First-principles data

MnFe5Ga4 (space group Pmmm) was studied in DFT (r2SCAN), where its density equals 7.89 g/cm³, its energy above competing phases equals 93 meV/atom, its cohesive energy equals 3.85 eV/atom and its states at Fermi level equals 0.41 per eV per atom.

Within DFT (r2SCAN), Sc3Sb2S (space group Immm) is found to have a shear modulus of 48 GPa and a Young's modulus of 119 GPa.

Within DFT (r2SCAN), a B interstitial defect in SnGe7 (space group P-43m) is found to have a volume that one added B atom takes up of 19.8 Å³ and a change of the cell's net moment with one B atom added of 0.00 μB.

Within r²SCAN for the defects, against the other code's G0W0 band edges, orthorhombic perovskite praseodymium indate is found to have a p-type doping limit above G0W0's valence-band top of 1.09 eV and a n-type doping limit below G0W0's conduction-band bottom of 0.23 eV.

Within r²SCAN+rVV10, the (102) surface of YAgTe2 (space group P-421m) is found to have a surface energy of 0.58 J/m².

Within r²SCAN+rVV10, BeCdGe2As4 (space group I-4) is found to have a bulk modulus of 70 GPa.

TiNiSi-type MnNiGe was studied in DFT (r2SCAN), where its largest atomic moment equals 3.53 μB, its magnetisation equals 0.98 T, its size of the spin polarisation at Fermi level equals 3 % and its lead of parallel spins over the best other order equals 6 meV per magnetic atom.

The (110) surface of AgAuSe (space group C2/m) was studied in DFT (r2SCAN) (remark: perhaps lowered by a distortion), where its surface energy equals 0.52 J/m².

The (110) surface of Rb2ZnGeTe4 (space group I-42m) was studied in r²SCAN+rVV10 (remark: about 2.6 eV more on a face of like energy), where its semilocal electron affinity equals 2.32 eV and its semilocal ionisation energy equals 2.99 eV.

Within r²SCAN+rVV10, Sc4CS2 (space group Cmmm) is found to have a volume of 18.2 Å³ per atom.

Within r²SCAN+rVV10, the (110) surface of chalcopyrite ZnSnP2 (space group I-42d) is found to have an ionization potential of 5.38 eV. When ZnSnP2 (I-42d) is measured, the ionisation energy is 5.2 eV.

Co14Al (space group P42/mnm) was studied in DFT (r2SCAN), where its shear modulus equals 62 GPa and its Young's modulus equals 169 GPa.

olivine-type CaYGaO4 (space group Pnma) was studied in DFT (r2SCAN), where its net moment equals 0.00 μB per atom.

AlSiTe (space group R-3m) was studied in hybrid DFT (HSE06), where its calculated least direct gap equals 2.17 eV, its calculated band gap with spin-orbit coupling equals 1.75 eV, its density equals 3.52 g/cm³ and its energy above competing phases equals 7 meV/atom.

The (1-10) surface of Pb24Ti7SiO40 (space group P1) was studied in DFT (r2SCAN) (remark: perhaps lowered by a distortion), where its surface energy equals 0.54 J/m².

Within DFT (r2SCAN), the (101) surface of NbSn (space group Pnma) (remark: on (101), with the saddle 0.24 eV below the gas) is found to have a barrier to splitting gaseous H2O in r2SCAN of 0.00 eV.

Within r²SCAN+U, ZrVO4 (space group P2/c) is found to have a shear modulus of 100 GPa and a Young's modulus of 262 GPa.

orthorhombic Y2TiO5 (space group Pnma) was studied in hybrid DFT (HSE06), where its calculated band gap equals 5.19 eV.

InWO4 (space group P-1) was studied in r²SCAN+rVV10, where its volume equals 11.8 Å³ per atom.

Zn2SnSiP4 (space group I-4) was studied in an optimally tuned hybrid (PBE-based, with a spin-orbit correction), where its calculated excess of the least direct gap over the band gap, by the optimally tuned hybrid equals 0.23 eV.

YSbSe3 (space group Pnma) was studied in G0W0@r²SCAN (with r²SCAN's spin-orbit coupling added), where its calculated least direct gap by G0W0 with spin-orbit coupling equals 1.58 eV and its calculated excess of the least direct gap over the band gap by G0W0 with spin-orbit coupling equals 0.08 eV.

Within HSEsol, Mg8CdBe7Te16 (space group I-4) is found to have an energy of formation of -0.72 eV per atom.

Sc4PS3 (space group Pm-3m) was studied in DFT (r2SCAN), where its volume equals 17.9 Å³ per atom.

Within DFT (r2SCAN), Bi4O4Se3 (space group Amm2) is found to have a net moment of 0.00 μB per atom.

hexagonal perovskite Ba3NiIr2O9 was studied in DFT (r2SCAN), where its energy of formation equals -1.89 eV per atom.

Cu2ZnGeSe2S2 (space group C2) was studied in DFT (r2SCAN), where its density equals 5.04 g/cm³, its energy above competing phases equals 10 meV/atom and its cohesive energy equals 3.50 eV/atom.

antiperovskite Sr3SnO (space group Pm-3m) was studied in DFT (r2SCAN), where its energy of formation equals -1.70 eV per atom.

Within DFT (r2SCAN), Hf5NbC5 (space group C2/m) is found to have a bulk modulus of 227 GPa.

Sr3Pd4Sb4 (space group Immm) was studied in DFT (r2SCAN), where its energy of formation equals -0.93 eV per atom.

Within r²SCAN+U, the (-1101) surface of Y7ScCr8Te8O48 (space group P-1) (remark: may be polar) is found to have a surface energy of 1.33 J/m².

Ag in dilute solid solution in Ti6CN2 (space group P42/mnm) was studied in DFT (r2SCAN), where its heat of solution of Ag on C's site equals 4.31 eV, its heat of solution of Ag on C's site at saturation equals 4.44 eV and its change of volume by one atom of Ag on C's site equals 13.2 Å³.

The (001) surface of Ba5Nb2O9(O2) (space group C2/c) was studied in DFT (r2SCAN) (remark: with the H2O split), where its adsorption energy of H2O on a metal or metalloid ion equals -1.18 eV and its adsorption energy of CO on a metal or metalloid ion less that of H2O equals 0.87 eV.